{"formula": "In2GaAlN4", "sg": "Pc", "case": "(001) plane strained biaxially by +0.8%", "xc": "LDA", "computed E_g^dir [eV]": 0.890}
{"formula": "BaAlGeH", "sg": "P3m1", "xc": "HSE06", "computed E_g^dir [eV]": 1.764}
{"formula": "BaAlBO3F2", "sg": "P-62c", "observed": "optical gap = 7.52 eV (UV absorption edge)", "xc": "HSE06@PBE", "computed E_g^dir [eV]": 8.381}
{"formula": "cuprite Cu2O", "observed": "band gap = 2.17 eV (cubic, 298 K)", "xc": "GW (G₀W₀@LDA)", "computed E_g^dir [eV]": 1.304}
{"formula": "Be4La2YScO10", "sg": "P1", "case": "-3% uniaxial deformation along [001]", "xc": "HSE06", "computed E_g^dir [eV]": 6.107}
{"formula": "HgCd2S2Se", "sg": "P3m1", "case": "-0.8% biaxial strain in the (0001) plane", "xc": "HSE06", "computed E_g^dir [eV]": 1.173}
{"formula": "SnPtS4", "sg": "P3m1", "case": "+0.8% biaxial strain in the (0001) plane", "xc": "GW (G₀W₀@LDA)", "computed E_g^dir [eV]": 2.051}
{"formula": "SiCO4", "sg": "P2", "xc": "PBEsol", "computed E_g^dir [eV]": 6.482}
{"formula": "CaCr2O4", "sg": "Imma", "xc": "PBEsol", "computed E_g^dir [eV]": 1.487}
{"formula": "ilmenite-type ZnSiO3", "case": "+1.5% uniaxial deformation along [1-100]", "xc": "vdW-DF", "computed E_g^dir [eV]": 4.016}
{"formula": "ScInN2", "sg": "R-3m", "case": "+4.5% uniaxial deformation along [1-100]", "xc": "PBE", "computed E_g^dir [eV]": 1.953}
{"formula": "rock-salt PbTe", "sg": "Fm-3m", "case": "-2% uniaxial deformation along [001]", "observed": "unstrained PbTe (rocksalt, Fm-3m): smallest direct gap = 0.32 eV (300 K, direct)", "xc": "HSE06@PBE", "computed E_g^dir [eV]": 1.077}
{"formula": "ScTaO4", "sg": "P-4m2", "case": "in the unit cell of YTaO4", "xc": "HSEsol", "computed E_g^dir [eV]": 4.132}
{"formula": "ZrSnS3Se", "sg": "P3m1", "case": "(0001) plane strained biaxially by +0.75%", "xc": "HSE06@PBE", "computed E_g^dir [eV]": 2.070}
{"formula": "TiO2", "sg": "P3_121", "observed": "TiO2 (anatase, I41/amd): smallest direct gap = 3.5 eV", "xc": "HSE06", "computed E_g^dir [eV]": 5.085}
{"formula": "SrTiO3", "sg": "P4mm", "case": "in the unit cell of BaTiO3", "observed": "unstrained SrTiO3 (cubic perovskite): smallest direct gap = 3.75 eV (298 K, Gamma-Gamma)", "xc": "HSE06", "computed E_g^dir [eV]": 3.957}